Formula; Space group; Case; Theory; Remark; Result; expt.
Ba2LaTaO6; R-3; N substituting for O, 16.7% N; RPBE; -; "net spin moment of the cell 1 μB; largest spin moment on one atom 0.811 μB"; -
α-GeTe; -; substitutional indium impurity at the germanium site (In_Ge), under -1.5% of biaxial strain in the (0001) plane, 1 in 16; DFT (PBEsol); doubtful; substitution energy -0.13 eV; -
NbWS3Te; P3m1; -; DFT (PBE); doubtful; density of states within about 0.4 eV of the Fermi level 0.486 states/eV per atom; -
Pt2Mo-type VNi₂; Immm, No. 71; -; DFT (PBE); -; "lattice constant a 2.536 Å; lattice constant b 3.562 Å; lattice constant c 7.613 Å; density 8.127 g/cm³; mean distance to the nearest neighbour 2.523 Å; shortest distance between two atoms 2.520 Å"; a = 2.559, b = 3.549, c = 7.641 Å (diffraction, on the paper's own axes)
KLiTa2O6; C2; -; SevenNet-l3i5 (machine-learned potential); -; volume 14.3 Å³ per atom; -
NiAs-type PtBi; P63/mmc; Sb substituting for Bi, 1 in 16; DFT (PBEsol); -; "lattice constant a 4.349 Å; lattice constant c 5.488 Å; mean distance from the doped site to its 6 nearest neighbours 2.765 Å; change in volume per atom -0.557 %"; -
Ge₂SSe; Pmc2₁, No. 26; freestanding sheet, 3 layers; rev-vdW-DF2; -; mean electron effective mass 1.74 electron masses; -
SrCaSi₄; P2/c, No. 13; -; DFT (PBE); -; calculated band gap 0.00 eV; -
TaNbC₂; P6̄m2, No. 187; -; DFT (PBE); -; lowest optical phonon at the zone centre (negative if imaginary) 153.2 cm⁻¹; -
In₃Sn; I4/mmm, No. 139; -; PET-OMAD-S (machine-learned potential); -; "elastic constant C44 15.34 GPa; highest zone-centre vibration of the computed cell 109.9 cm⁻¹; Poisson's ratio (Hill average) 0.433; longitudinal speed of sound in a polycrystal 2.637 km/s; transverse speed of sound in a polycrystal 0.906 km/s; elastic Debye temperature 103.7 K"; -
CaTlScN₂; R3m, No. 160; -; DFT (PBEsol); -; "lattice constant a 3.399 Å; lattice constant c 23.29 Å; density 6.784 g/cm³; mean distance to the nearest neighbour 2.255 Å; shortest distance between two atoms 2.119 Å"; -
CoPd; R-3m; neutral Co vacancy, 32-atom cell; DFT (PBEsol); -; "density of states within about 0.4 eV of the Fermi level 1.199 states/eV per atom; spin polarisation near the Fermi level -68.59 %; net spin moment of the cell 32.32 μB; largest spin moment on one atom 1.902 μB"; -
C11b MoGe₂; -; substitutional rhenium impurity at the molybdenum site (Re_Mo), 1 in 9; DFT (PBE); -; "lattice constant a 3.329 Å; lattice constant c 8.294 Å; mean distance from the doped site to its 10 nearest neighbours 2.732 Å; change in volume per atom -0.219 %"; -
TiNbMoSi₆; P2, No. 3; neutral titanium antisite on the niobium site (Ti_Nb), 36-atom cell; DFT (PBE); -; density of states within about 0.4 eV of the Fermi level 0.320 states/eV per atom; -
GaScO3; C2/m; -; SevenNet-l3i5 (machine-learned potential); -; bulk modulus 144 GPa; -
MnCoPd₂; Pmmm, No. 47; -; PET-OMat-S (machine-learned potential); without LO-TO splitting; highest zone-center phonon frequency 216 cm⁻¹; -
(311) ThB₆ surface; Pm3̄m, No. 221; 6.2 Å film; DFT (PBEsol); -; density of states within about 0.2 eV of the Fermi level 0.314 states/eV per atom; -
Pt₁₂PdAu₂; C2/m, No. 12; -; SevenNet-l3i5 (machine-learned potential); -; formation energy 0.00 eV per atom; -
Cs₃K₃ZnSe₄; P6₃mc, No. 186; -; DFT (PBE); -; volume 37.8 Å³ per atom; -
MoSSe; P6₃mc, No. 186; freestanding sheet, 1 layer; PBE+D3(BJ); -; cleavage energy 0.56 J/m²; -
BSb; F4̄3m, No. 216; substitutional beryllium impurity at the boron site (Be_B), 1 in 16; DFT (PBE); -; substitution energy -0.24 eV; -
ScRu3C; Pm-3m; -; DFT (LDA); doubtful; density of states within about 0.4 eV of the Fermi level 0.663 states/eV per atom; -
Sb; -; slab model of the (0001) surface, about 15 Å thick, with Bi for the outermost Sb; HSEsol; doubtful: the step to a band edge, which was taken from another method's bands, may not hold here; work function 4.02 eV; -
(110) CoNiCu surface; I4mm, No. 107; 5.3 Å film; DFT (PBE); -; "mean distance to the nearest neighbour 2.446 Å; distance between the film's outermost nuclei 3.590 Å; shortest distance between two atoms 2.391 Å"; -
Na₂PtC₂; P3̄m1, No. 164; neutral interstitial sodium (Naᵢ), 30-atom cell, from the pure elements; DFT (PBE); doubtful; formation energy -0.14 eV; -
HfZrN₂; P6̄m2, No. 187; neutral vacancy on the hafnium sublattice (V_Hf), 36-atom cell, from the pure elements; PET-OMat-S (machine-learned potential); -; formation energy 3.74 eV; -
RuCuAl4; I422; Cd substituting for Al, 6.25% Cd; rev-vdW-DF2; -; density of states within about 0.4 eV of the Fermi level 0.483 states/eV per atom; -
(100) In₂NAs surface; Pmn2₁, No. 31; 5.8 Å film; DFT (r2SCAN); -; ionization potential 5.32 eV; -
Mg₂ZnAs₂P₄; P4̄2m, No. 111; -; DFT (PBEsol); doubtful: it includes the strain energy of another functional's geometry; energy of mixing from Mg3As2P4 and Zn3As2P4 in the P-43m structure 0.917 meV/atom; -
AlZrNi₂In; Cmmm, No. 65; -; MACE-MPA-0 (machine-learned potential); -; "shear modulus (Hill average) 38.22 GPa; Young's modulus (Hill average) 102.7 GPa; highest zone-centre vibration of the computed cell 235.1 cm⁻¹"; -
Li2HfO3; C2/c; -; DFT (PBE); doubtful; hole mass (harmonic mean over directions) 1.214 m_e; -
(101̄0) Pd₃CuSn₄ surface; P3̄m1, No. 164; 10.7 Å film; DFT (PBE); -; surface energy 0.82 J/m²; -